Calculated properties

DFT (r2SCAN) predicts that AgAu3O6 (P1) (remark: doubtful) has a m_h* (harmonic average over directions) of 2.341 m_0.
SOGGA gives the (100) surface of Ir2Co (C2/m) (18.6 Å film) a magnetic moment per atom of 0.64 μ_B/atom.
DFT-PBEsol predicts that neutral antisite selenium on the tellurium sublattice in Rb3NbSeTe3 (R3m) (32-atom cell, from the pure elements) has a defect formation energy of -0.64 eV.
hybrid DFT (HSE06) gives chlorine incorporated on the sulfur sublattice in manganous sulfide (I-4m2) (1 in 16) (remark: doubtful) a M_tot per cell of 0.497 μB and a max. atomic spin moment m_s of 4.353 μB.
HSE03 gives the (100) surface of Ta3Ge2 (P4/mbm) (6.8 Å film) (remark: doubtful: it includes the strain energy of another functional's geometry) a surface energy σ of 2.30 J/m².
DFT (r2SCAN) predicts that Y6NiIn2 (P-62m) has a lattice parameter a of 8.735 Å and a unit cell dimension c of 3.770 Å.
DFT-PBEsol gives a film, in (111) orientation, of VRu3 (about 9 Å thick, with Ir for the outermost Ru) a vacuum work function of 5.13 eV.
SevenNet-0 (machine-learned potential) gives InAl4As2Sb3 (R3m) a G_H of 18.10 GPa, an aggregate Young's modulus Y (VRH) of 48.44 GPa, an elastic modulus C11 of 73.04 GPa, an elastic modulus C12 of 35.56 GPa, an elastic modulus C13 of 36.35 GPa and an elastic modulus C33 of 88.84 GPa.
DFT (r2SCAN) predicts that a ScHfCuGa(110) slab (F-43m) (9.2 Å film) has a vacuum work function of 4.06 eV.
r2SCAN+D3(BJ)-ATM gives neutral antisite molybdenum on the tungsten sublattice (14-fold site) in TaW2Mo (P4mm) (32-atom cell, from the pure elements) a defect formation energy of -0.09 eV.
hybrid DFT (HSE06) predicts that LuScMn2Fe2C4 (C2) has a density of electronic states g(E) within roughly 0.4 eV on either side of the Fermi level of 0.176 states/eV per atom and a mixing energy relative to LuScMn4C4 and LuScFe4C4 in the F222 structure of -30.12 meV per atom.
DFT (r2SCAN) gives a Ta2AuAl(110) slab (P4/mmm) (4.0 Å film) a surface energy σ of 2.04 J/m².
hybrid DFT (HSE06) gives IrCo2Al4 (Cmmm) an E_form of -0.56 eV per atom.
DFT (r2SCAN) predicts that Pd4Cd4Ag (Imm2) has an average distance between Cd and its 12 nearest neighbours of 2.907 Å.
r2SCAN+SOC predicts that a Ta3WMo2(100) slab (Cmmm) (4.6 Å film) has a calculated band gap of 0.00 eV.
DFT (r2SCAN) gives a neutral V vacancy (site 1 of 2) in V2W (P63/mmc) (36-atom cell, V-rich) a defect formation energy of 2.15 eV.
PBEsol+DMFT gives Sb substituting for Co in CuCoSnS4 (Imma) (1 in 4) a largest screened d-shell local moment in the paramagnetic phase of 0.671 μB and a max. d-shell μ_inst of 1.436 μB.
HISS predicts that titanium incorporated on the molybdenum sublattice in MgMo2Si2 (P4/mbm) (1 in 12) has a density of electronic states g(E) within roughly 0.4 eV on either side of the Fermi level of 0.086 states/eV per atom.
PBEsol+DMFT predicts that Sc4FeAl3 (P4/mmm) has a calculated band gap of 0.00 eV.
Experiment gives undoped CuGeO3 (orthorhombic chain germanate, Pmma) a band gap of 3.5 eV (optical absorption). r2SCAN+D3(BJ) predicts that nitrogen incorporated on the oxygen sublattice (3-fold site) in orthorhombic copper metagermanate (1 in 18) (remark: not the ground state; doubtful) has a calculated maximum bandgap in the neighbourhood of the Fermi energy of 0.571 eV and a calculated occupied-unoccupied gap of 0.571 eV.
rev-vdW-DF2 predicts that TaNbCu2Al2 (Amm2) has a density of electronic states g(E) within roughly 0.4 eV on either side of the Fermi level of 0.730 states/eV per atom.
LAK gives Sc2FeRuCo4C2 (I4/mmm) a density of electronic states g(E) within roughly 0.4 eV on either side of the Fermi level of 0.407 states/eV per atom, a spin polarisation of the electronic states near the Fermi level of -34.34 % and a max. atomic spin moment m_s of 2.587 μB.
DFT (r2SCAN) predicts that a neutral Ti-on-Hf antisite (next to 2 C and 4 N) in Hf3TiC2N2 (P4/mmm) (32-atom cell, from the pure elements) has a defect formation energy of 0.38 eV.
DFT-PBEsol predicts that Mg3Hf2TiPd6 (Cmmm) has a volumetric mass density of 9.289 g/cm^3, a mean nearest-neighbour (NN) spacing of 2.743 Å, a lattice parameter a of 4.512 Å, a unit-cell parameter b of 13.52 Å, a unit cell dimension c of 6.543 Å and an average distance between Hf and its 8 nearest neighbours of 2.757 Å.
PBEsol+DMFT gives MnP-type palladium monosilicide a largest screened d-shell local moment in the paramagnetic phase of 0.018 μB, a max. d-shell μ_inst of 0.779 μB and an effective mass enhancement of 1.012.
hybrid DFT (HSE06) predicts that a chromium antimony trisulfide(001) slab (Pnma) (18.8 Å film) has a mean nearest-neighbour (NN) spacing of 2.428 Å, a separation of the film's two opposite outermost atomic planes of 18.50 Å and a shortest interatomic distance of 2.347 Å.
SevenNet-0 (machine-learned potential) gives Sr2PdZn (R3m) (remark: without LO-TO splitting) a highest Γ-point phonon frequency of 161 cm⁻¹.
DFT-PBEsol gives In substituting for Sn in FrSnTe3 (P-1) (1 in 6) a ΔE_sub of 0.19 eV.
hybrid DFT (HSE06) predicts that a neutral missing tellurium atom (5-fold site) in YTe2 (P4/nmm) (24-atom cell, Y-rich) (remark: doubtful: it includes the strain energy of another functional's geometry) has a defect formation energy of 1.45 eV.
MACE-MPA-0 (machine-learned potential) gives Sc2Mn2Ga2C (C2/m) an E_form of -0.49 eV per atom.
DFT (r2SCAN) predicts that an Y6RhZn5(010) slab (Cmmm) (7.4 Å film) has a mean nearest-neighbour (NN) spacing of 2.987 Å, a separation of the film's two opposite outermost atomic planes of 5.066 Å and a shortest interatomic distance of 2.967 Å.
DFT-PBEsol predicts that Hf9BiSi5 (Amm2) (middle pair) has a density of electronic states g(E) within roughly 0.4 eV on either side of the Fermi level of 0.611 states/eV per atom and a pair interaction energy (negative = attractive) of -0.344 eV.